Calculated properties

Within DFT (r2SCAN), ZnSrLiF6 (P312, trigonal) is found to have a D(E) averaged from about 0.2 eV below to about 0.2 eV above EF of 1.034 states/eV per atom.

Within DFT (LDA), ordered NbWS0.5Te3.5 (P3m1, trigonal) is found to have a D(E) averaged from about 0.4 eV below to about 0.4 eV above EF of 0.500 states/eV per atom.

Co2C (Pnnm) was studied in WC, where its D(E) averaged from about 0.4 eV below to about 0.4 eV above EF equals 1.041 states/eV per atom.

Within DFT (r2SCAN), ordered Mg0.3Zn0.1Cd0.6S0.2Te0.8 (P1, triclinic) is found to have an average nearest-neighbor distance for zinc atoms of 2.361 Å.

A neutral Cu-on-Al antisite defect (Cu_Al) (8-fold site) in Al3Cu2Sr (Cmcm, orthorhombic) (24-site supercell) was studied in DFT (PBEsol), where its D(E) averaged from about 0.4 eV below to about 0.4 eV above EF equals 0.326 states/eV per atom.

Within DFT (PBEsol), the (11-20) surface plane of TiLi2N2 (P-3m1, trigonal) (slab thickness = 6.1 Å) is found to have a conduction band minimum below the vacuum level of 2.08 eV.

Within TM, Cd substituting for Co in TiCoSi (P-62m) (1 in 9) (remark: doubtful: it includes the strain energy of another functional's geometry) is found to have a substitutional energy of 2.29 eV.

The (10-10) surface plane of CoV2BaO8 (P-3, trigonal) (slab thickness = 8.9 Å) was studied in DFT (r2SCAN), where its avg. NN distance rNN equals 1.797 Å, its vertical distance between the film's topmost and bottommost nuclei equals 7.727 Å and its min. internuclear distance equals 1.629 Å.

Within DFT (r2SCAN), an Al-on-Si substitution (Al_Si) (next to 4 Ir and 1 Si) in RhIr3La2Si4 (C222, orthorhombic) (substituted fraction x = 1/12) is found to have a D(E) averaged from about 0.4 eV below to about 0.4 eV above EF of 0.395 states/eV per atom.

Ca4PBr5 (C2/m, monoclinic) was studied in MACE-MPA-0 (machine-learned potential), where its bulk modulus B equals 18 GPa.

A Ti-on-Mo substitution (Ti_Mo) (8-fold site) in Co7Mo2WNb3 (R3m, rhombohedral) (substituted fraction x = 1/8) was studied in DFT (PBEsol), where its lattice parameter a equals 4.747 Å, its cell length c equals 25.44 Å, its mean dopant–neighbour distance over the 8 closest atoms equals 2.603 Å and its volume change per atom equals 0.036 %.

Within hybrid DFT (HSE06), Fr2AsCl5 (I4mm, tetragonal) is found to have a lattice parameter a of 7.967 Å and a cell length c of 9.654 Å.

A neutral vacant F site (Va_F) (4-fold site) in SrCsF3 (P4/mbm, tetragonal) (40-site supercell) was studied in DFT (r2SCAN), where its M_tot per cell equals 1 Bohr magnetons and its largest local magnetic moment (spin contribution) equals 0.029 Bohr magnetons.

Sn substituting for In in ZnInNO (Pmc21) (1 in 8) was studied in hybrid DFT (HSE06), where its calculated largest energy gap near the Fermi level equals 0.819 eV and its calculated HOMO-LUMO gap equals 0.000 eV.

Within DFT (r2SCAN), a Hg-on-Zn substitution (Hg_Zn) in ZnAg2SiO4 (Pc, monoclinic) (substituted fraction x = 1/4) is found to have a substitutional energy of 3.14 eV.

InP (P42/mnm, tetragonal) was studied in hybrid DFT (HSE06), where its calculated VBM–CBM gap equals 1.53 eV. When InP (zincblende, F-43m) is measured, the band gap is 1.42 eV.

Within SevenNet-0 (machine-learned potential), Nb12Ti2Ta (I4/m, tetragonal) is found to have a bulk modulus B of 165 GPa.

Within mBEEF, the neutral In self-interstitial (In_i) in ordered CuIn0.5Al0.5O2 (Pmma, orthorhombic) (32-site supercell) is found to have a calculated HOMO-LUMO gap of 0.000 eV.

Within r2SCAN+D4, an O-on-F substitution (O_F) in RaFAt (P4/nmm, tetragonal) (substituted fraction x = 1/8) is found to have a M_tot per cell of 1 Bohr magnetons and a largest local magnetic moment (spin contribution) of 0.758 Bohr magnetons.

Ga2PdPtCa (P4/nmm, tetragonal) was studied in HISS, where its D(E) averaged from about 0.4 eV below to about 0.4 eV above EF equals 0.365 states/eV per atom.

The (110) surface plane of Pd4Mn (I4/m, tetragonal) (slab thickness = 8.6 Å) was studied in hybrid DFT (HSE06) (remark: not the ground state), where its D(E) averaged from about 0.2 eV below to about 0.2 eV above EF equals 0.432 states/eV per atom, its spin polarisation near the Fermi level equals -55.47 % and its largest local magnetic moment (spin contribution) equals 4.487 Bohr magnetons.

Within DFT (r2SCAN), Se substituting for Zn in ZnGeO3 (Pnma) (1 in 8) is found to have a substitutional energy of 5.26 eV.

Within DFT (PBEsol), a Ge-on-Ga substitution (Ge_Ga) in GaNi2O4 (I41/amd, tetragonal) (substituted fraction x = 1/4) is found to have a D(E) averaged from about 0.4 eV below to about 0.4 eV above EF of 0.459 states/eV per atom, a spin polarisation near the Fermi level of 70.94 %, a M_tot per cell of 13 Bohr magnetons and a largest local magnetic moment (spin contribution) of 1.296 Bohr magnetons.

Within rMS-RPBEl, Ni4Pd (C2/m, monoclinic) is found to have a net spin moment of 0.64 μ_B/atom.

Within DFT (PBEsol), Co4IrTa (F-43m, cubic) is found to have a D(E) averaged from about 0.4 eV below to about 0.4 eV above EF of 1.361 states/eV per atom, a spin polarisation near the Fermi level of -47.14 % and a largest local magnetic moment (spin contribution) of 1.306 Bohr magnetons.

A neutral interstitial C atom (C_i) in AlSr (Cmcm, orthorhombic) (Al-rich environment, 32 atoms per supercell) was studied in optB88-vdW (remark: doubtful: it includes the strain energy of another functional's geometry), where its E_form equals 0.83 eV.

Within MEAM (force field), MnFe2Ni (P3m1) is found to have a G_Hill of 53.48 GPa, a VRH Young's modulus of 145.0 GPa, a C11 of 249.0 GPa, a C12 of 140.1 GPa, a C13 of 114.2 GPa and a C33 of 267.6 GPa.

A thin (110)-oriented layer of AlGaPtSc (slab thickness of about 12 Å, surface indexed in the ordered cell) was studied in DFT (r2SCAN), where its D(E) averaged from about 0.2 eV below to about 0.2 eV above EF equals 0.496 states/eV per atom.

A neutral Mg-on-Zn antisite in Ba3Mg4Zn4 (I-42m) (33-atom cell) was studied in r2SCAN+SOC, where its D(E) averaged from about 0.4 eV below to about 0.4 eV above EF equals 0.752 states/eV per atom.

Ti substituting for Cu in CuBC4N4 (P-43m) (1 in 4) was studied in DFT (r2SCAN) (remark: doubtful), where its largest local magnetic moment (spin contribution) equals 1.228 Bohr magnetons.

Within DFT (PBEsol), ordered Cd0.625Zn0.375S0.375Se0.625 (P3m1, trigonal) is found to have a G_Hill of 18.47 GPa, a VRH Young's modulus of 50.03 GPa, a C11 of 78.05 GPa and a C12 of 44.13 GPa.

Au4Pt2Ca (I4/mmm, tetragonal) was studied in DFT (r2SCAN), where its D(E) averaged from about 0.4 eV below to about 0.4 eV above EF equals 0.395 states/eV per atom, its G_Hill equals 38.13 GPa, its VRH Young's modulus equals 105.2 GPa, its C11 equals 184.6 GPa, its C12 equals 144.8 GPa and its C13 equals 104.2 GPa.